Rh3InC (space group Pm-3m) by r2SCAN meta-GGA → interband part of Im ε(ω) at a photon energy of 0.5 eV 33, interband part of Im ε(ω) at a photon energy of 0.75 eV 52, interband part of Im ε(ω) at a photon energy of 1 eV 36, interband part of Im ε(ω) at a photon energy of 1.25 eV 32, interband part of Im ε(ω) at a photon energy of 1.5 eV 27, interband part of Im ε(ω) at a photon energy of 2 eV 24
Cs6ZnS4 (space group P63mc) by r2SCAN+rVV10 → calculated electronic band gap 2.0 eV
Rb2HfBr2Cl4 (space group I4/mmm) by r2SCAN+rVV10 → mean Bader charge on rubidium atoms 0.88 e, mean Bader charge on hafnium atoms 2.44 e, mean Bader charge on bromine atoms -0.67 e, mean Bader charge on chlorine atoms -0.71 e
Pb2B2S5 (space group P41212) by r2SCAN shifted to the HSE06 gap + spin-orbit coupling → calculated onset energy in excess of the band gap E_g 0.20 eV, direct optical absorption onset E_onset at 10 μm⁻¹ 2.55 eV, absorption coefficient at 589 nm from direct transitions 0.41 per μm, theoretical maximum power conversion efficiency of a 0.5 μm thick solar cell from direct absorption 17.8 %
Ca2OsO6 (space group P42/mnm) by r2SCAN meta-GGA → distance to the convex hull 0.0 meV atom⁻¹, cohesive energy per atom 5.32 eV per atom, theoretical density 4.93 g/cc, ΔH_f (incl. SOC) -2.056 eV per atom
Sc6SbAs3S2 (space group C2/m) by r2SCAN meta-GGA → ΔE_f -1.7 eV per atom
CsK2PdO2 (space group Pnnm) by r2SCAN+rVV10 → average Bader volume per Cs atom 35.5 Å^3, average Bader volume per K atom 20.2 Å^3, average Bader volume per Pd atom 31.1 Å^3, average Bader volume per O atom 17.5 Å^3
ScZr2Sb2 (space group P4/mbm) by r2SCAN meta-GGA → mean Bader charge on scandium atoms 1.31 e, mean Bader charge on zirconium atoms 1.08 e, mean Bader charge on antimony atoms -1.73 e
Ca8SnBi5 (space group I-4) by r2SCAN+rVV10 → bulk modulus B 37 GPa
double perovskite barium manganese tungstate by HSE06 hybrid DFT → largest absolute integrated magnetization in any Mn atomic sphere 4.26 μ_B; vs experimental value: ordered moment 4.5 μB (cubic double perovskite, for Mn, 2 K, neutron powder diffraction)
Ti5Al3 (space group Cmmm) by r2SCAN meta-GGA → PDOS(E_F) of titanium 3d orbitals per eV per atom of Ti 0.92, PDOS(E_F) of aluminum 3p orbitals per eV per atom of Al 0.15
YAu2Al2 (space group I4/mmm) by r2SCAN meta-GGA → elastic tensor component C11 141 GPa, elastic tensor component C12 87.1 GPa, elastic tensor component C13 102 GPa, elastic tensor component C33 154 GPa, elastic tensor component C44 43.3 GPa, elastic tensor component C66 41.3 GPa